DFT results

crystal  space group  system  functional  remark  result  expt.
In4AlPAs4  Imm2, orthorhombic  +3% uniaxial strain along [100]  SOGGA11  -  volume 27 Å³ per atom  -
Ti2Pt2InBi  I-42d, tetragonal  -  PBEsol  -  formation energy -0.6 eV per atom  -
SrCaCu2Si2  P4mm, tetragonal  on the lattice of SrCaIr2Si2  PBEsol  -  resistivity from phonons at 300 K (in the basal plane) 25.84 μΩ cm; resistivity from phonons at 300 K (along c) 79.28 μΩ cm; electron-phonon coupling constant λ 0.448; electrons' mean free path at 300 K 5.292 nm  -
Ag2CdTiS2Te2  Fmm2  -  PET-OMat-S (machine-learned potential)  -  lowest optical phonon at the zone centre (negative if imaginary) 36.87 cm⁻¹  -
C54 TiSi2  Fddd  +1.2% uniaxial strain along [100]  AM05  -  volume 14 Å³ per atom  unstrained TiSi2 (Fddd): volume 14.14 Å³/atom (diffraction)
chalcopyrite ZnSnN2  I-42d  -0.5% biaxial strain in the (001) plane  PBEsol  -  lowest optical phonon at the zone centre (negative if imaginary) 135.6 cm⁻¹  -
SrNiTeO6  P312, trigonal  +2.4% biaxial strain in the (0001) plane  PBEsol  doubtful  static dielectric constant 11  -
ScAsS2  P1, triclinic  -  PET-MAD-S 1.6 (machine-learned potential)  -  shear modulus (Hill average) 16.18 GPa; Young's modulus (Hill average) 41.36 GPa; Poisson's ratio (Hill average) 0.278; longitudinal speed of sound in a polycrystal 4.066 km/s; transverse speed of sound in a polycrystal 2.255 km/s; elastic Debye temperature 259.3 K  -
MgSn2Bi2  Cmc21  -  vdW-DF3-opt2  -  volume 29 Å³ per atom  -
PdAu5  Cmmm, orthorhombic  -  r2SCAN  without LO-TO splitting  highest zone-center phonon 158 cm⁻¹  -
GdHBr2  P63/mmc, hexagonal  on the lattice of ErHBr2  r²SCAN+D3(BJ)  -  lowest optical phonon at the zone centre (negative if imaginary) 19.04 cm⁻¹  -
VTaCN  P-6m2, hexagonal  -  RPA@r²SCAN  -  formation energy -0.7 eV per atom  -
MgPb2I6  C2/m  -3% uniaxial strain along [010]  optB88-vdW  -  energy relative to the unstrained cell 3.040 meV/atom; uniaxial stress, positive in tension -0.803 GPa  -
Ti2InP  P63/mmc, hexagonal  -  PBEsol  without LO-TO splitting  highest zone-center phonon 441 cm⁻¹  -
In4P2AsSb  P-42m, tetragonal  -  GFN1-xTB (tight binding)  -  volume 29 Å³ per atom  -
CsRbAuSb  P21/m, monoclinic  -  PBEsol  -  formation energy -0.5 eV per atom  -
Nb2Pt  I4/mcm, tetragonal  +0.8% biaxial strain in the (001) plane  HSE06  -  calculated band gap 0.0 eV  unstrained Nb2Pt (P42/mnm): band gap 0 eV (a metal, no gap)
ordered HgS0.25Se0.75  R3m, rhombohedral  -  MACE-MPA-0 (machine-learned potential)  -  volume 30 Å³ per atom  -
NaInSTe  Cc, monoclinic  -  WC  -  calculated band gap 1.4 eV  -
Cu2CdSnSe3Te  Cm, monoclinic  -  BEEF-vdW  -  shear modulus (Hill average) 18.12 GPa; Young's modulus (Hill average) 47.95 GPa; Poisson's ratio (Hill average) 0.323; longitudinal speed of sound in a polycrystal 3.569 km/s; transverse speed of sound in a polycrystal 1.824 km/s; elastic Debye temperature 201.4 K  -
WTi3Si4  Pmm2, orthorhombic  -  r2SCAN  -  lattice constant a 3.002 Å; lattice constant b 8.128 Å; lattice constant c 4.827 Å; density 6.200 g/cm³; mean distance to the nearest neighbour 2.615 Å  -
HgTlAlSeTe3  P1  -  r²SCAN+D3(BJ)-ATM  -  volume 32 Å³ per atom  -
LiLaSn2O6  R3, rhombohedral  -  r2SCAN  -  static dielectric constant 33  -
Ta2AlC  R3m, rhombohedral  -  SCAN  -  volume 14 Å³ per atom  -
Ni10SnSb  C2/m, monoclinic  -  PBEsol  -  formation energy -0.1 eV per atom  -
Rb2LiRhBr6  P-3m1, trigonal  +1% uniaxial strain along [11-20]  SevenNet-0+D3(BJ) (machine-learned potential)  -  energy relative to the unstrained cell 0.159 meV/atom; uniaxial stress, positive in tension 0.171 GPa  -
SrZn2TeO6  R-3  -  HSE06  -  bulk modulus 104 GPa  -
CsScS2  P63/mmc  -  PBEsol  -  static dielectric constant 15  -
MgCd2Se3  Cmc21, orthorhombic  -2% biaxial strain in the (001) plane  r2SCAN  -  energy relative to the unstrained cell 5.911 meV/atom; mean in-plane stress, positive in tension -1.720 GPa  -
In2Ga2N3As  Pmm2, orthorhombic  -  PET-OMAD-S (machine-learned potential)  without LO-TO splitting  highest zone-center phonon 556 cm⁻¹  -
MoPt2-type VPt2  Immm, orthorhombic  -  SG4  -  volume 14 Å³ per atom  volume 14.39 Å³/atom (diffraction)
Sc2SeS2  Fdd2  -  LDA  -  hole mass (harmonic mean over directions) 0.371 m_e  -